Simulation summary

C4H5N3O2 [P1], -2% uniaxial strain along [010]
functional: r2SCAN+D3(BJ)
remark: doubtful: it relaxed to a cell whose proportions differ from the given one's by over 8%
mean atomic volume: 9.1 Å³/atom
lab value: unstrained C4H5N3O2 (P1): volume 9.69 Å³/atom (105 K, diffraction)

GaPdRhFe [F-43m, cubic]
functional: PBEsol
mean atomic volume: 13.5 Å³/atom

L12 Cu3Ag [Pm-3m]
functional: r2SCAN
mean atomic volume: 13.0 Å³/atom

Ni2Fe3 [P4/mmm, tetragonal]
functional: PBEsol
mean atomic volume: 10.8 Å³/atom

HfTaSeTe3 [Pm], +2% biaxial strain in the (001) plane
functional: rVV10
mean atomic volume: 29.0 Å³/atom

AgCuS3 [C2, monoclinic]
functional: r2SCAN
mean atomic volume: 19.2 Å³/atom

Ti3S4SeTe [P3m1, trigonal], at 4 GPa
functional: GFN1-xTB (tight binding)
remark: doubtful: it relaxed to a cell whose proportions differ from the given one's by over 8%
mean atomic volume: 16.7 Å³/atom

C2Si3 [Imma, orthorhombic]
functional: PBEsol
mean atomic volume: 12.1 Å³/atom